Computed values

ordered Cd0.6Hg0.4S0.2Te0.8 (R3m) by PBEsol -> formation energy -0.3 eV atom⁻¹
InAlP2 (I-42d), +3% biaxial strain in the (001) plane, other dimensions held by HISS+SOC -> calculated smallest direct gap 2.487 eV, energy relative to the unstrained structure 23.03 meV/atom, mean in-plane normal stress in the tension-positive convention 5.130 GPa; vs experimental value: In0.5Al0.5P (zincblende random alloy, F-43m): smallest direct gap 2.6 eV (film, low-temperature optical absorption)
PdV3N (Pm-3m) by LDA -> density of states within about 0.2 eV of the Fermi energy 0.955 states/eV per atom
InPd3Mg2 (R-3m) by HSE06 -> elastic tensor component C33 201.8 GPa, elastic tensor component C44 34.53 GPa, Poisson's ratio from the Hill-averaged bulk and shear moduli 0.324, longitudinal wave speed cL in a polycrystal 4.587 km s⁻¹, speed of sound (shear waves, polycrystal) 2.339 km s⁻¹, Debye characteristic temperature from elastic data 296.1 K
AgHf3 (P4/mmm) by optPBE-vdW -> cell volume per atom 21 A^3/atom
PdMgSrGe2 (I-4m2) by LDA (remark: doubtful: it includes the strain energy of another functional's geometry) -> formation energy -0.6 eV atom⁻¹
Ga2Al3As5 (I-4m2) by r2SCAN+D3(BJ)+SOC -> cell volume per atom 23 A^3/atom
Al4MoNbTi2 (Pmmm) by r2SCAN -> cell volume per atom 16 A^3/atom
InScO3 (R-3) by PBEsol0 -> calculated electronic band gap 5.5 eV
HfRu2Si (Fm-3m) by HSEsol -> calculated electronic band gap 0.8 eV
Co4NiTa (F-43m) by PBEsol -> formation energy -0.1 eV atom⁻¹
In3AuBa (I4mm), +2% equibiaxial strain in (110), other strain components zero by PBEsol -> minimum optical phonon frequency ω_min at the Γ point (imaginary modes negative) 42.48 cm^-1